According to SevenNet-l3i5 (machine-learned potential), nitrogen-site oxygen (O_N) in Ti2CN [R-3m] (1 in 7) has a substitution energy of -1.56 eV.
According to GGA-PBEsol, a neutral silicon monovacancy (V_Si) (site 2 of 5) in SnSi5 [P-3m1] (36-atom cell) has a density of states within about 0.4 eV of the Fermi level of 0.187 states/eV per atom.
According to LDA, Sc3GaN4 (1 0 0) [I4/mmm] (4.5 Å film) has an electron affinity of 2.97 eV.
According to r²SCAN, In3GaPAs3 [Pmm2] has a computed widest gap near the Fermi level of 0.457 eV and a computed gap between filled and empty levels of 0.457 eV.
At the r²SCAN+SOC level, Zr substituting for Ti in TiTaSi4 [C2] (1 in 5) (remark: doubtful: it includes the strain energy of another functional's geometry) shows a substitution energy of -0.01 eV.
At the PET-OMAD-S (machine-learned potential) level, PdPtTe2 (0 0 1) [C2/m] (13.6 Å film) shows a surface energy of 0.89 J/m².
At the GGA-PBE level, a neutral Se vacancy (site 1 of 5) in a sheet of Sn3SSe5 (27-atom cell) shows an ionization energy of 5.39 eV.
According to GGA-PBE, GdYAl2O6 [R32] has a magnetic moment of 0.70 μB per atom.
At the LAK level, a neutral arsenic monovacancy (V_As) in InAlAsSb [P3m1] (36-atom cell) shows a density of states within about 0.4 eV of the Fermi level of 0.172 states/eV per atom.
According to LDA, neutral antisite bismuth on the sulfur sublattice (Bi_S) in KBiS2 (potassium bismuth disulfide) [R-3m] (28-atom cell) (remark: doubtful: the moment doesn't fit the electron count, so bands are partly filled on this k-mesh) has a net spin moment of the cell of 0.794 μB and a largest spin moment on one atom of 0.360 μB.
At the MACE-MPA-0 (machine-learned potential) level, Li6MnCl8 [Fm-3m] shows a volume of 18.9 Å³ per atom.
According to GGA-PBEsol, FeCo3 (0 0 1) [C2/c] (8.1 Å film) has a computed band gap of 0.00 eV.
At the WC level, GaB3P4 [P-43m] shows a Vickers hardness (empirical estimate) of 16.32 GPa, a longitudinal speed of sound in a polycrystal of 9.089 km/s, a transverse speed of sound in a polycrystal of 5.612 km/s and an elastic Debye temperature of 770.7 K.
According to GGA-PBE, the (0 0 1) surface of In (indium metal) [I4/mmm] (11.6 Å film) has a mean distance to the nearest neighbour of 3.392 Å and a distance between the film's outermost nuclei of 9.460 Å.
At the r²SCAN level, YNi2Si2 [I4/mmm] shows a density of states within about 0.2 eV of the Fermi level of 0.592 states/eV per atom.
According to LDA, sulfur-site nitrogen (N_S) (site 3 of 3) in Sn2S3Se [Imm2] (1 in 12) has a net spin moment of the cell of 1 μB and a largest spin moment on one atom of 0.751 μB.
At the LDA level, the (100) surface of Co3Pd [Imm2] (3.9 Å film) shows a work function of 4.56 eV.
According to PBE+U, an isolated sheet of CdCl2-type cobaltous chloride [R-3m] (2 layers) has an electron affinity of 4.51 eV.
At the PBE+D3(BJ) level, Al2AsP [Pmc2_1] (remark: doubtful: it includes the strain energy of another functional's geometry) shows an energy of mixing from AlAs and AlP in the P63mc structure of 4.487 meV/atom.
According to PBE+D3, Si7C6Ge [Imm2] has a density of states within about 0.4 eV of the Fermi level of 0.070 states/eV per atom.
In the lab, undoped ZnSe0.5Te0.5 (alloy, F-43m) shows a band gap of 2.12 eV. According to HSE, a neutral zinc monovacancy (V_Zn) (next to 1 Se and 3 Te) in Zn2SeTe [P3m1] (36-atom cell) (remark: doubtful: differences from other cells or methods may come from unequal k-meshes, smearings or other settings) has a computed widest gap near the Fermi level of 0.943 eV, a computed gap between filled and empty levels of 0.370 eV, a net spin moment of the cell of 2 μB and a largest spin moment on one atom of 0.264 μB.
According to PBE0, a neutral sulfur monovacancy (V_S) in Rb2MnS2 [Ibam] (30-atom cell) (remark: not the ground state) has a computed widest gap near the Fermi level of 2.266 eV, a computed gap between filled and empty levels of 2.266 eV, a net spin moment of the cell of 30 μB and a largest spin moment on one atom of 4.341 μB.
According to PET-MAD-S 1.6 (machine-learned potential), PdZnAl4 [R-3m] has a shear modulus (Hill average) of 51.50 GPa, a Young's modulus (Hill average) of 130.9 GPa, an elastic constant C11 of 163.4 GPa, an elastic constant C12 of 62.07 GPa, an elastic constant C13 of 52.23 GPa and an elastic constant C33 of 197.6 GPa.
According to MACE-MPA-0 (machine-learned potential), Sn2Si2SO7 [Cm] has a volume of 13.4 Å³ per atom.
According to GGA-PBE, CoFe (0 1 0) [Cmmm] (4.0 Å film) has a magnetic moment of 2.36 μB per atom.
Experiment gives SrZn2Sb2 (P-3m1) a volume of 27.06 Å³/atom (diffraction). According to GGA-PBEsol, SrZn2Sb2 [P-3m1] has a volume of 26.5 Å³ per atom.
At the GGA-PBEsol level, Ga2AlP3 (1 0 0) [I-4m2] (3.9 Å film) shows a computed band gap of 1.93 eV.
According to LDA, a neutral sulfur monovacancy (V_S) (next to 1 Bi and 1 Sb) in BiSbS3 [C2] (30-atom cell, from the pure elements) (remark: doubtful: it includes the strain energy of another functional's geometry) has a formation energy of 0.90 eV.
Experimentally, GaN (P63mc) has an ionisation energy of 7.5 eV (p-type; sum of electron affinity and band gap). According to WC, beta-gallium mononitride (1 1 0) (4.9 Å film) has an ionization energy of 5.53 eV.
According to GGA-PBEsol, gallium-site zinc (Zn_Ga) (site 1 of 2) in InGa2P3 [P3m1] (1 in 8) has a substitution energy of 0.83 eV.
According to GGA-PBE, the (100) surface of ScPO4 [I-4] (8.6 Å film) has a computed smallest direct gap of 2.597 eV.
According to rev-vdW-DF2, an isolated sheet of CuSn3O4 [I4mm] (2 layers) has a cleavage energy of 0.33 J/m².